DFT results

Task: estimate the PET-OMAD-S (machine-learned potential) result for ordered Ta₀.₂Nb₀.₈C in C2/m (+3% strain applied along the [010] axis).
Answer: strain energy Es 9.240 meV/atom and uniaxial stress (tension positive) 9.290 GPa

Q: What does DFT (PBEsol) give for LuTaO₄ in Pc?
A: The ΔE relative to P2/c is 32.26 meV/atom.

Task: estimate the DFT (PBEsol) result for MnCoNi₂ in Pmmm.
Answer: density of states within about 0.4 eV of the Fermi energy 1.275 states/eV per atom and max. atomic spin moment ms 2.854 μ_B

Q: What does DFT (PBEsol) give for Ba2TiSnO6 in P4/mmm (+2% uniaxial strain along [001])?
A: The strain energy Es is 3.607 meV/atom and the uniaxial stress (tension positive) is 4.468 GPa.

Task: estimate the vdW-DF-cx result for LiZr2S4 in C2/m.
Answer: density of states within about 0.2 eV of the Fermi energy 0.349 states/eV per atom

Q: What does PET-MAD-S 1.6 (machine-learned potential) give for TiWN in P31m?
A: The formation energy is -0.95 eV/atom.

Task: estimate the r²SCAN+D3(BJ)-ATM+SOC result for Al4Te2SeS in P3m1.
Answer: volume per atom 27.3 A^3/atom

Q: What does DFT (LDA) give for CrIn2O4 in Fd-3m (remark: not the ground state; doubtful: it includes the strain energy of another functional's geometry)?
A: The formation energy is -1.61 eV/atom.

Task: estimate the PBE+D4 result for InAlSb2 in P-4m2 (+1.6% uniaxial strain along [001]).
Answer: lowest optical phonon frequency at Γ (imaginary shown as negative) 44.69 cm⁻¹

Q: What does DFT (PBE) give for Ba₂SrTi₃O₉ in P3m1?
A: The harmonic mean of the directional hole effective masses is 1.407 m₀.

Task: estimate the rVV10 result for GaAsP₂Se₆ in R3.
Answer: unit-cell edge length a 6.741 Å, cell length c 19.95 Å, crystal density 4.317 g/cm^3 and average nearest-neighbor distance ⟨dNN⟩ 2.389 Å

Task: estimate the DFT (LDA) result for a free-standing 2D crystal of InSbSTe₂ (remark: doubtful: it includes the strain energy of another functional's geometry).
Answer: formation energy -0.15 eV/atom

Q: What does HSE06@PBE give for ordered Ga₀.₈₇₅Al₀.₁₂₅Sb in P4̄m2?
A: The calculated direct band gap is 0.839 eV.

Q: What does DFT (PBE) give for Fe₃Co₅B₄ in Amm2 (+2% strain applied along the [010] axis)?
A: The unit-cell edge length a is 7.088 Å, the b lattice parameter is 4.297 Å, the cell length c is 6.996 Å, the crystal density is 7.877 g/cm^3, the average nearest-neighbor distance ⟨dNN⟩ is 2.101 Å and the shortest center-to-vertex distance in the Fe coordination polyhedron is 2.137 Å.

Q: What does DFT (PBEsol) give for α-quartz SiO₂ in P3₂21 ((0001)-plane biaxial strain: +1%)?
A: The volume per atom is 13.1 A^3/atom.
As measured, unstrained SiO2 (P3221) has a volume of 13.03 Å³/atom (diffraction).

Q: What does PBE+D3(BJ) give for VSSe in P6₃mc?
A: The density of states within about 0.2 eV of the Fermi energy is 0.425 states/eV per atom, the spin polarization near the Fermi level is -33.65 % and the max. atomic spin moment ms is 0.753 μ_B.